DFT results

## beta-NaGaO2
r2SCAN results
V/N: 13 Å³/atom
experimental value: volume 13.12 Å³/atom (diffraction)